DFT results

Compound  Space group  Case  Method  Remark  Result  lab value
FeIr₄ZnGa₂  P4/mmm  point defect Sn_Ga (site 1 of 2), 1 out of 8  DFT (PBEsol)  -  substitution energy 1.03 eV  -
Fr2KYBr6  Fm-3m  -  hybrid DFT (HSE06)  -  energy of formation -2.07 eV/atom  -
In₂SiO₅  P-1  neutral point defect Siᵢ, 32-atom supercell, referenced to the pure elements  DFT (LDA)  doubtful: it includes the strain energy of another functional's geometry  defect formation energy 2.32 eV  -
ordered Mg₂In₂.₅Ga₀.₅  P4/mmm  (110) surface, film thickness 9.1 Å  N12  -  density of states within about 0.2 eV of the Fermi level 0.450 states/eV per atom  -
Ti₂MoAl  P4/mmm  (110) surface, film thickness 6.8 Å  MACE-MPA-0 (machine-learned potential)  -  surface energy 2.01 J/m2  -
Pb₂CdS₃  Immm  (100) surface, film thickness 8.0 Å  HSE06@PBE  -  ionization energy 5.10 eV  -
LaPdGe₂Si  I4mm  (100) surface, film thickness 4.4 Å  r2SCAN+D3(BJ)-ATM  -  surface energy 1.05 J/m2  -
CdAt2  -  sheet  HSE12  -  electron affinity 3.50 eV  -
Ba₂Ta₂O₇  C2/m  -  MACE-MPA-0 (machine-learned potential)  -  energy of formation -3.12 eV/atom  -
ZrNbN  P4/nmm  -  hybrid DFT (HSE06)  doubtful: it includes the strain energy of another functional's geometry  energy of formation -1.22 eV/atom  -
Rb₃HCl₂  P-3m1  (10-10) surface, film thickness 11.7 Å  mBEEF  -  electron affinity 0.91 eV  -
Ba2BiTaO6  R-3  P substituting for O, 1 in 24  DFT (r2SCAN)  -  theoretical widest gap near the Fermi level 1.824 eV; theoretical gap between filled and empty levels 0.000 eV  Ba2BiTaO6 (R-3): band gap = 3.2 eV (film, 40 nm, optical absorption)
ScPtIn₂  I4/mmm  -  DFT (PBEsol)  -  energy of formation -0.63 eV/atom  -
PtOF₂  -  point defect Cl_F (2-fold site) in a sheet, 1 out of 16  DFT (PBEsol)  doubtful: the cell isn't fully relaxed  ionization energy 8.21 eV  -
Cd₅ZnSe₅Te  Pmm2  point defect Tl_Cd (site 5 of 5), 1 out of 10  r2SCAN+D3(BJ)-ATM  doubtful: it includes the strain energy of another functional's geometry  substitution energy 1.39 eV  -
SbAsTe3  Pnma  sheet, 3 layers  rVV10  -  cleavage energy 0.48 J/m2  -
Co₃Ni₂Si₅  P4/mmm  (110) surface, film thickness 3.9 Å  DFT (PBEsol)  doubtful  density of states within about 0.2 eV of the Fermi level 0.526 states/eV per atom  -
Al₂GeSe  I-42d  (110) surface, film thickness 6.1 Å  DFT (r2SCAN)  -  theoretical band gap 0.00 eV  -
TaNbPd  P4/nmm  neutral point defect V_Nb, periodic cell with 24 atoms  DFT (PBEsol)  -  density of states within about 0.4 eV of the Fermi level 0.770 states/eV per atom  -
Ba8Pt3S  R-3m  Sr substituting for Ba (next to 2 Pt and 1 S), 3.12% Sr  optB88-vdW  -  density of states within about 0.4 eV of the Fermi level 0.680 states/eV per atom  -
Cu₂ZnO₃  Pmmn  (100) surface, film thickness 5.9 Å  DFT (r2SCAN)  -  surface energy 1.10 J/m2  -
VNi₃  Pmmn  (100) surface, film thickness 4.0 Å  HSE12s  doubtful: it includes the strain energy of another functional's geometry  surface energy 2.29 J/m2  -
V8Au  I4/mmm  -  vdW-DF3-opt1  -  density of states within about 0.2 eV of the Fermi level 1.025 states/eV per atom  -
Rb₂KRhF₆  Fm-3m  point defect Tl_K, 1 out of 4  B1WC  -  theoretical widest gap near the Fermi level 4.155 eV; theoretical gap between filled and empty levels 4.155 eV  -
Ag₂SnSe₃  Cm  neutral point defect Seᵢ, 36-atom supercell, referenced to the pure elements  hybrid DFT (HSE06)  -  defect formation energy 0.92 eV  -
Ca₂PdAl₃  P6₃/mmc  (10-10) surface, film thickness 4.8 Å  HSE03  -  theoretical band gap 0.00 eV  -
MoN  P3m1  point defect La_Mo, 1 out of 18  hybrid DFT (HSE06)  doubtful: the cell isn't fully relaxed  density of states within about 0.4 eV of the Fermi level 0.338 states/eV per atom  -
CrTiZrN₃  I4mm  (110) surface, film thickness 4.3 Å  r2SCAN+rVV10  doubtful: it includes the strain energy of another functional's geometry  surface energy 1.59 J/m2  -
NaAuS2O8  P21/c  neutral O vacancy (site 1 of 4), 48-atom cell, from the pure elements  DFT (PBEsol)  -  defect formation energy 2.34 eV  -
Mg₅Zn₄  I4/mmm  (100) surface, film thickness 8.7 Å  DFT (LDA)  -  work function 3.50 eV  -
TaTiSi₃C₅  Cm  -  DFT (PBEsol)  -  theoretical band gap 0.00 eV  -
Sc₉ZrIn₂  P4/mmm  -  r2SCAN+SOC  -  density of states within about 0.4 eV of the Fermi level 1.282 states/eV per atom  -